compound & symmetry & case & theory & result & lab value \\
\hline
Sn5Se6 & R-3m & (0001) plane strained biaxially by +1% & r2SCAN+rVV10 & lattice constant a 4.149 Å; lattice constant c 59.43 Å; density 6.001 g/cm³; mean distance to the nearest neighbour 2.842 Å; shortest distance from Sn to its first shell of neighbours 2.777 Å; longest distance from Sn to its first shell of neighbours 3.175 Å & - \\
V3Ir2 & P4/mmm & - & r²SCAN & lattice constant a 2.817 Å; density 13.12 g/cm³; mean distance to the nearest neighbour 2.604 Å & - \\
ScZr5N6 & C2/m & at 4 GPa & r²SCAN & lattice constant a 5.574 Å; lattice constant b 9.653 Å; lattice constant c 5.572 Å; density 6.874 g/cm³; mean distance to the nearest neighbour 2.260 Å; mean distance from the Zr site to its 6 nearest neighbours 2.279 Å & - \\
Cd3HgS2Se2 & R3m & +0.8% biaxial strain in the (11-20) plane & HSE & lattice constant a 4.277 Å; lattice constant c 42.12 Å; density 5.717 g/cm³; mean distance to the nearest neighbour 2.599 Å; shortest distance from Cd to its first shell of neighbours 2.562 Å; longest distance from Cd to its first shell of neighbours 2.675 Å & - \\
ScNb2O6 & P21 & - & r²SCAN & lattice constant a 5.723 Å; lattice constant b 4.763 Å; lattice constant c 7.888 Å; density 5.061 g/cm³; mean distance to the nearest neighbour 1.988 Å; β of the conventional cell 94.31 ° & - \\
C7H9NO2S & P1 & (100) plane strained biaxially by +1.5% & r2SCAN+D3(BJ) & lattice constant a 4.960 Å; lattice constant b 8.292 Å; lattice constant c 9.827 Å; density 1.484 g/cm³; mean distance to the nearest neighbour 1.160 Å; shortest distance from C to its first shell of neighbours 1.081 Å & C7H9NO2S (P1): a = 5.156, b = 8.325, c = 9.858 Å (single crystal, 295 K, single-crystal X-ray diffraction, on the paper's own axes) \\
AuCu3 & I4/mmm & +1.5% uniaxial strain along [001] & r²SCAN & lattice constant a 3.720 Å; lattice constant c 7.581 Å; density 12.27 g/cm³; mean distance to the nearest neighbour 2.630 Å; shortest distance from Cu to its first shell of neighbours 2.630 Å; longest distance from Cu to its first shell of neighbours 2.655 Å & - \\
C11H7N & P2_1 & - & HSE06+D3 & lattice constant a 3.991 Å; lattice constant b 13.52 Å; lattice constant c 7.359 Å; density 1.304 g/cm³; mean distance to the nearest neighbour 1.140 Å; β of the conventional cell 100.7 ° & - \\
ordered Mg0.5Zn0.5Se & P-6m2 & uniaxial strain ε = +1% along [0001] & GGA-PBEsol & lattice constant a 4.344 Å; lattice constant c 5.704 Å; density 4.412 g/cm³; mean distance to the nearest neighbour 2.508 Å; shortest distance from Mg to its first shell of neighbours 2.508 Å; longest distance from Mg to its first shell of neighbours 2.852 Å & - \\
NaLaNiCuAs2 & P-6m2 & +1.6% biaxial strain in the (0001) plane & r²SCAN & lattice constant a 4.161 Å; lattice constant c 16.55 Å; density 5.807 g/cm³; mean distance to the nearest neighbour 2.630 Å; shortest distance from La to its first shell of neighbours 3.047 Å; longest distance from La to its first shell of neighbours 3.285 Å & - \\
ordered W0.6Mo0.4 & Fmmm & - & r²SCAN & lattice constant a 3.164 Å; lattice constant b 4.491 Å; lattice constant c 22.34 Å; density 15.56 g/cm³; mean distance to the nearest neighbour 2.736 Å; shortest distance from W to its first shell of neighbours 2.735 Å & - \\
ordered Zn0.2Cd0.8S0.8Se0.2 & P1 & - & HSE & lattice constant a 5.852 Å; lattice constant b 7.139 Å; lattice constant c 7.156 Å; density 4.808 g/cm³; mean distance to the nearest neighbour 2.464 Å; shortest distance from S to its first shell of neighbours 2.358 Å & - \\
LiAlO2 & P6_3/mmc & at 12 gigapascals & HSE & lattice constant a 2.790 Å; lattice constant c 10.70 Å; density 3.036 g/cm³; mean distance to the nearest neighbour 1.745 Å; shortest distance from O to its first shell of neighbours 1.699 Å; longest distance from O to its first shell of neighbours 1.883 Å & LiAlO2 (γ-NaAlO2 type, P41212) at ambient pressure: density 2.56 g/cm³ \\
Cu7Si2 & P-3m1 & - & GGA-PBEsol & lattice constant a 4.027 Å; lattice constant c 7.432 Å; density 7.971 g/cm³; mean distance to the nearest neighbour 2.428 Å & - \\
SrIr2O6 & P-31m & uniaxial strain ε = +2.25% along [0001] & r²SCAN & lattice constant a 5.285 Å; lattice constant c 5.317 Å; density 7.335 g/cm³; mean distance to the nearest neighbour 2.032 Å; shortest distance from O to its first shell of neighbours 1.967 Å; longest distance from O to its first shell of neighbours 1.967 Å & - \\
Ta2Ir5RuGe4 & I4/mmm & - & r²SCAN & lattice constant a 4.110 Å; lattice constant c 20.77 Å; density 16.23 g/cm³; mean distance to the nearest neighbour 2.629 Å; shortest distance from Ir to its first shell of neighbours 2.570 Å; longest distance from Ir to its first shell of neighbours 3.169 Å & - \\